Measurements on OZn (P63mc) find a volume of 11.80 Å³/atom (diffraction). r2SCAN-L predicts that B1 OZn has a mean atomic volume of 9.9 Å^3/atom.

AM05 predicts that B2 IrAl [Pm-3m] (remark: doubtful: the average over energy may be far from the value at the Fermi level itself, and can even change the other way) has a mean density of states in a window of roughly ±0.4 eV centred on EF of 0.365 states/eV per atom.

DFT (PBEsol) gives Cr2HfZrTa2C6 [Pmn21] (2 + 2 superlattice) (remark: not the ground state) a formation energy per atom of -0.43 eV atom⁻¹.

DFT (PBEsol) predicts that HoGa2 [Fd-3m] (remark: doubtful: the cells may be in different spin or electronic states, so their differences needn't come from the stated change) has a mean density of states in a window of roughly ±0.4 eV centred on EF of 3.345 states/eV per atom and a spin polarization ratio near the Fermi energy of -85.89 %.

DFT (PBEsol) predicts that cubic F3KZn has a formation energy per atom of -2.56 eV atom⁻¹.

MACE-MPA-0 (machine-learned potential) predicts that copper chromium telluride (CuCrTe2) [R-3m] has a mean atomic volume of 27.5 Å^3/atom.

MACE-MPA-0 (machine-learned potential) gives ordered LiTa0.5Nb0.5O2 [P-3m1] (superlattice period 2 + 2) a mean atomic volume of 10.0 Å^3/atom.

DFT-LDA predicts that lead sulfide (PbS2) [Pnnm] has a strong-absorption onset (α = 10 μm⁻¹) of 1.086 eV, a R at 589 nm of 33.32 %, a refractive index n (λ = 589 nm) of 3.498, an imaginary part of the refractive index at 589 nm of 0.867, a refractive index n (λ = 193 nm) of 1.711 and an imaginary part of the refractive index at 193 nm of 1.631.

PET-OMAD-S (machine-learned potential) gives CsS2Sb [R3m] a formation energy per atom of -0.70 eV atom⁻¹.

SCAN predicts that rutile O2Sn [P4_2/mnm] has a hole effective mass (harmonic mean over directions) of 1.408 m0.

DFT-LDA predicts that ZrGaSn2 intermetallic [I4/mmm] has a mean density of states in a window of roughly ±0.4 eV centred on EF of 0.643 states/eV per atom.

DFT (r2SCAN) predicts that TaNi3Al2 intermetallic [P4/mmm] has a mean atomic volume of 12.5 Å^3/atom.